Calculated properties

tetragonal Ni8Ru [#139] | DFT (r2SCAN) | lattice constant a 7.473 Å | c 3.543 Å | ρ_calc 9.579 g/cm³ | mean distance to the closest neighbouring atom 2.471 Å
L10 PtNi [#123] | LAK | mean density of states in a window of roughly ±0.4 eV centred on EF 0.851 states/eV per atom | spin polarization around the Fermi energy -64.60 % | largest local spin magnetic moment μ_spin 1.052 μB [expt.: Ni0.5Pt0.5 (alloy, Fm-3m): ordered moment 0.28 μB (for Ni, magnetic diffuse neutron scattering)]
monoclinic Ag2KCsO4 [#5], (001)-plane biaxial strain: -3% | DFT (r2SCAN) (remark: without LO-TO splitting) | ω_max(Γ) 596 cm^-1
tetragonal AgBaGe3 [#107] | MACE-MPA-0 (machine-learned potential) | heat of formation -0.3 eV per atom
tetragonal Si5C3Ge2 [#119], (001)-plane biaxial strain: -0.8% | DFT (PBEsol) | ε⊥ (normal to the (001) plane) 0.764 %
orthorhombic Co5Nb [#65], in the NbIr5 lattice | hybrid DFT (HSE06) (remark: doubtful: the cell isn't fully relaxed) | calculated band-gap energy 0.0 eV
tetragonal SnIn2S [#122] | DFT-LDA | atomic volume 29 Å³/atom
Mo2IrRh [Cmmm] | HISS | mean density of states in a window of roughly ±0.2 eV centred on EF 0.353 states/eV per atom | mean Fermi velocity ⟨vF⟩ 8.587 10⁵ m/s
monoclinic SnHgAgCuSe2Te2 [#5], (010)-plane biaxial strain: +1.6% | PET-OMat-S (machine-learned potential) (remark: without LO-TO splitting) | ω_max(Γ) 188 cm^-1
orthorhombic VTi3Si4 [#47] | DFT-LDA | mean density of states in a window of roughly ±0.2 eV centred on EF 0.627 states/eV per atom
tetragonal Al2InP3 [#119], uniaxial strain ∥ [001]: +3% | GFN1-xTB (tight binding) | atomic volume 23 Å³/atom
rhombohedral ordered Cd0.75Hg0.25Se [#160] | DFT (PBEsol) (remark: without LO-TO splitting) | ω_max(Γ) 191 cm^-1
monoclinic Ag2YLaSr2Se6 [#8] | SevenNet-l3i5 (machine-learned potential) | bulk modulus K 47 GPa
orthorhombic PtIrMoW [#47] | DFT (r2SCAN) | atomic volume 15 Å³/atom
orthorhombic CdAg2GeS2Te2 [#42] | DFT (r2SCAN) | lowest optical-branch frequency at the BZ center (negative for an imaginary mode) 21.02 cm^-1
tetragonal AgPt4Pd4 [#139] | SevenNet-l3i5 (machine-learned potential) | heat of formation 0.0 eV per atom
tetragonal ordered Sn0.8Ge0.2Se [#79] | SOGGA11 (remark: doubtful: the gap is so narrow that the bands may be inverted) | electron effective mass 0.11 m_e
tetragonal Ag2CdZr [#119] | optB88-vdW | mean density of states in a window of roughly ±0.2 eV centred on EF 0.434 states/eV per atom | mean Fermi velocity ⟨vF⟩ 4.710 10⁵ m/s
trigonal SnAuSb [#156], pressurized to 3 GPa | DFT (r2SCAN) | lowest optical-branch frequency at the BZ center (negative for an imaginary mode) 97.09 cm^-1
BeGeN2 [I-42d] | revTPSS | directional harmonic mean hole mass ⟨1/mh*⟩⁻¹ 0.500 m_e
PtS [P42/mmc], +2.25% shear strain between [001] and [100] | revM11 | calculated band-gap energy 6.6 eV [expt.: unstrained PtS (P42/mmc): optical gap 0.8 eV (300 K, direct)]
ScInN2 [C2/m] | rVV10 (remark: doubtful) | directional harmonic mean hole mass ⟨1/mh*⟩⁻¹ 0.621 m_e
trigonal Ga3PBi2 [#156] | hybrid DFT (HSE06) (remark: doubtful: it includes the strain energy of another functional's geometry) | heat of formation -0.1 eV per atom
tetragonal Ca2OTe [#122] | hybrid DFT (HSE06) (remark: without LO-TO splitting) | ω_max(Γ) 425 cm^-1
tetragonal InLi2BS4 [#82] | DFT (PBEsol) | heat of formation -0.9 eV per atom
rhombohedral RuLiF6 [#148] | hybrid DFT (HSE06) | lowest optical-branch frequency at the BZ center (negative for an imaginary mode) 53.69 cm^-1
rhombohedral GaCdSbSe [#160] | DFT (PBEsol) | lowest optical-branch frequency at the BZ center (negative for an imaginary mode) 38.00 cm^-1
MgHf2B6 [P6/mmm] | DFT (PBEsol) | electrical resistivity at 300 K 8 uOhm cm
MnP-type PdSi [#62], (100)-plane biaxial strain: -2.4% | optB88-vdW | mean density of states in a window of roughly ±0.2 eV centred on EF 0.274 states/eV per atom
monoclinic HfLi2Sr2Se5 [#12] | DFT (r2SCAN) (remark: without LO-TO splitting) | ω_max(Γ) 415 cm^-1
trigonal MoNbTa4C3 [#156] | HISS | calculated band-gap energy 0.0 eV
tetragonal MgNaAsO4 [#82] | DFT (PBEsol) | atomic volume 15 Å³/atom